r²SCAN+D3(BJ) predicts that NbTe2 (niobium ditelluride) (#205) has a theoretical bandgap energy of 0.00 eV. Experimentally, NbTe2 (phase not stated) has a band gap of 0 eV (metallic, no gap).
B1WC predicts that PdPtSe2O6 (#2) (uniaxial [001] strain of -3%) has a theoretical bandgap energy of 2.28 eV.
HSE06 predicts that W2MoCo3 (#25) (+2.4% biaxial (010) strain at constant perpendicular cell length) has a theoretical bandgap energy of 0.00 eV.
GW (G₀W₀@HSE06) gives Ba4Zn2PNAs2 (Pm) (remark: doubtful: the step to a band edge, which was taken from another method's bands, may not hold here) a theoretical bandgap energy of 1.32 eV.
PBEsol gives orthorhombic tridymite (silica) (#20) a theoretical bandgap energy of 5.59 eV. When SiO2 (quartz, P3121) is measured, the band gap is 9.0 eV (approximate).
PBEsol+DMFT gives MnFe2PtNi2 (#10) a theoretical bandgap energy of 0.00 eV.
revTPSS gives RbReO3Cl (#11) a theoretical bandgap energy of 0.00 eV.
rMS-RPBEl predicts that NbS2 (R3m) has a theoretical bandgap energy of 0.00 eV. Measurements on NbS2 (P63/mmc) find a band gap of 0 eV (a metal, no gap).
r2SCAN gives Sn5S3Te2 (#71) a theoretical bandgap energy of 0.00 eV.
HSE06 predicts that CsLuS2 (R-3m) has a theoretical bandgap energy of 3.05 eV.
mTASK predicts that double perovskite tricalcium tungstate (pressurized to 4.5 GPa) has a theoretical bandgap energy of 4.42 eV. When Ca3WO6 (P21/c) at ambient pressure is measured, the band gap is 3.6 eV (powder, diffuse reflectance).
r2SCAN predicts that Ti3TaC2N2 (#166) has a theoretical bandgap energy of 0.00 eV.
HSE06 gives Mn2Pd3Au3 (#47) a theoretical bandgap energy of 0.00 eV.
vdW-DF2 gives Ba2Sr4N3H3 (#12) a theoretical bandgap energy of 1.91 eV.
PBEsol predicts that RhGa (P213) (+1% biaxial strain in the (001) plane) has a theoretical bandgap energy of 0.00 eV.
PBEsol predicts that Cu7In (#225) has a theoretical bandgap energy of 0.00 eV.